Simulation summary

We ran PBEsol on Cu2CdSiSe4 [Pmn2_1] and found that its average volume per atom is 22 Å^3/atom.

We ran PBEsol on LiNbSO6 [R3] and found that its compression modulus is 154 GPa.

Experimentally, KAlO2 (Pbca) has a formation enthalpy of -1141 kJ/mol, or -2.956 eV/atom (298 K). We ran r2SCAN on KAlO2 [I-42d] and found that its E_f is -2.8 eV/atom.

We ran LDA on ordered Cd0.5Zn0.5S0.75Te0.25 [R3m] (-3% equibiaxial strain in (0001)) and found that its average volume per atom is 22 Å^3/atom.

We ran PBEsol on Lu2BiPO6 [R3m] (remark: doubtful: two programs disagree under PBEsol) and found that its theoretical E_g is 2.9 eV.

We ran N12 on In5AlAs6 [P3m1] (uniaxial strain ∥ [1-100]: -2.25%) and found that its theoretical E_g is 0.0 eV.

In the lab, unstrained KTaO3 (Pm-3m) shows a volume of 12.69 Å³/atom (298 K, diffraction). We ran SevenNet-l3i5 (machine-learned potential) on KTaO3 [Pm-3m] (-2.4% uniaxial strain along [001]) and found that its average volume per atom is 13 Å^3/atom.

When Co4Ga3Ge [P4/mmm] (-0.5% uniaxial strain along [110]) is calculated with PET-OMat-S (machine-learned potential), the minimum optical phonon frequency ω_min at the Γ point (imaginary modes negative) is 72.28 cm^-1.

When ordered Ga0.75Al0.25As0.25Sb0.5P0.25 [Pm] is calculated with AM05, the average volume per atom is 25 Å^3/atom.

When Nb4VMo [P-3m1] is calculated with MACE-MPA-0 (machine-learned potential), the average volume per atom is 17 Å^3/atom.

When Al4PNSb2 [P-4m2] is calculated with PET-OMat-S (machine-learned potential), the compression modulus is 72 GPa.

When Rb2SBr4I2 [C2/m] is calculated with HSE06 (remark: doubtful: it includes the strain energy of another functional's geometry), the E_f is -0.8 eV/atom.

We ran PBEsol on ordered Al0.5In1.5SSe2 [Cm] and found that its E_f is -0.6 eV/atom.

We ran rev-vdW-DF2 on TaNbRu3 [Cmcm] (remark: doubtful: it includes the strain energy of another functional's geometry) and found that its E_f is -0.2 eV/atom.

When BaSr2Sb2 [P-3m1] is calculated with PBEsol (remark: doubtful), the direction-averaged optical dielectric constant is 9.886 and the long-wavelength refractive index n_∞ averaged over polarisation directions is 3.144.

We ran SG4 on Ca2Au3Si [R-3m] and found that its E_f is -0.6 eV/atom.

When Rh7Ga [Fm-3m] is calculated with PET-OMat-S (machine-learned potential), the compression modulus is 228 GPa.

Experimentally, LuH2 (Fm-3m) has a formation enthalpy of -49.5 kcal/mol (from dissociation pressures). We ran r2SCAN+D3(BJ)-ATM on fluorite-type LuH2 [Fm-3m] and found that its E_f is -0.8 eV/atom.

We ran GLLB-SC on Zn2PbGeP4 [I-4] (remark: doubtful) and found that its electron effective mass is 0.35 m_e.

We ran PBEsol on TeS [P1] (remark: doubtful) and found that its direction-averaged optical dielectric constant is 21.87 and its long-wavelength refractive index n_∞ averaged over polarisation directions is 4.676.

In experiments on CsO4Cl (F-43m), the volume is 21.01 Å³/atom (diffraction). When cubic CsO4Cl [F-43m] is calculated with PBEsol+D3(BJ), the average volume per atom is 19 Å^3/atom.

When MoZnInF6 [P312] is calculated with LDA, the average volume per atom is 16 Å^3/atom.

We ran SevenNet-0+D3(BJ) (machine-learned potential) on MgGeO3 [P21/m] (+2.4% biaxial strain in the (001) plane) and found that its minimum optical phonon frequency ω_min at the Γ point (imaginary modes negative) is 82.44 cm^-1.

We ran LDA on CaWF6 [Fm-3m] and found that its isotropic shear modulus μ (Hill approximation) is 23.56 GPa, its E_VRH is 64.28 GPa, its C11 is 216.3 GPa, its C12 is 10.45 GPa, its C44 is 2.66 GPa and its VRH Poisson's ratio is 0.364.

When RbSrRhF6 [P312] is calculated with PBEsol, the minimum optical phonon frequency ω_min at the Γ point (imaginary modes negative) is -53.08 cm^-1, the direction-averaged optical dielectric constant is 2.457, the long-wavelength refractive index n_∞ averaged over polarisation directions is 1.567 and the refractive index difference n_e − n_o is -0.023.

When Ag2HgSiSe2Te2 [Fmm2] is calculated with HISS, the theoretical E_g is 0.9 eV.

We ran r2SCAN on K4BeBi2 [R-3m] and found that its electron effective mass is 0.23 m_e.

When InAl2BP4 [R3m] (at 8 GPa) is calculated with HSE06, the theoretical minimum direct band gap is 0.950 eV.

We ran HISS on LaCuAs [P63/mmc] and found that its average volume per atom is 21 Å^3/atom.

In experiments on HfO2 (P21/c), the highest zone-centre phonon is 773 cm⁻¹ (Raman scattering). We ran PBEsol on HfO2 [Pca2_1] (remark: without LO-TO splitting) and found that its highest-frequency Γ mode without LO–TO splitting is 726 cm^-1.

We ran PET-OMat-S (machine-learned potential) on TaAu2Cu [P4/mmm] and found that its C44 is 78.78 GPa, its VRH Poisson's ratio is 0.364, its longitudinal wave speed c_L in a polycrystal is 3.638 km/s, its transverse acoustic velocity v_T in polycrystalline form is 1.683 km/s and its Debye temperature Θ_D from the average sound velocity is 222.8 K.

We ran r2SCAN on AgGa2Al5 [Fmmm] and found that its average volume per atom is 16 Å^3/atom.